First-principles data

LiZn2AlSe4 (I-42m), (001) surface
functional: r2SCAN
surface energy γ: 0.55 J m-2

ordered MgGeAs1.5P0.5 (C2, #5)
functional: HSE06
smallest HSE06 direct gap between the first and second conduction bands near the band edge (up to 5 eV): 0.06 eV

AgCd2InS4 (I-42m, #121)
functional: PBEsol, with HSE06's band energies
percentage of hole resistivity due to acoustic phonon scattering (rounded to the nearest 5%): 5 %
hole momentum relaxation time: 22 fs
hole mobility parallel to the c axis of a uniaxial crystal: 52 cm2/V·s
mobility of holes along the most favourable axis, computed using full matrix elements: 52 cm2/V·s
magnitude of the thermoelectric power α for hole doping of 10¹⁸ cm⁻³ within that model: 470 μV/K
density of states effective mass m*d of holes from HSE06 bands: 0.98 m0

Ti3ON(011) (Imm2, #44)
functional: r2SCAN
surface energy γ: 2.11 J m-2

chalcopyrite MgGeP2
functional: r2SCAN
clamped-ion permittivity ε∞ computed with the r2SCAN functional: 8.35

yavapaiite-type BaGe(PO4)2
functional: r2SCAN+U
volume per atom: 13.0 Å³ per atom
measured: volume 12.95 Å³/atom (293 K, diffraction)

CaAs2O6 (P-31m, #162)
functional: DD-r2SCANH with spin-orbit coupling
calculated band gap: 7.28 eV

Sr2NbO4 (I4/mmm, #139)
functional: r2SCAN
bulk elastic modulus: 141 GPa

In2Se3 (Cc, #9)
functional: r2SCAN+rVV10
maximum directional lattice thermal conductivity at room temperature from the Boltzmann transport equation with r2SCAN: 2.74 W/m·K

Zn2TeSe (P-4m2)
functional: r2SCAN+rVV10
density: 5.56 g cm⁻³
energy relative to the most stable decomposition products: 25 meV/atom
cohesive energy of the solid: 2.80 eV/atom

NiMn2Te4(111) (Fd-3m, #227)
functional: r2SCAN
surface energy γ: 0.38 J m-2

V2SnC MAX phase (P63/mmc, #194), wavelength: 555, thickness: 200
functional: PBEsol
minimum ħω_p over polarizations: 3.70 eV
ωp,mid/ωp,max (principal values): 1
555 nm reflectivity: 47 %
localised surface plasmon Q factor (−ε1/ε2) for 555 nm light: 0.00
CIELAB lightness: 74.3
a* (redness/greenness): 1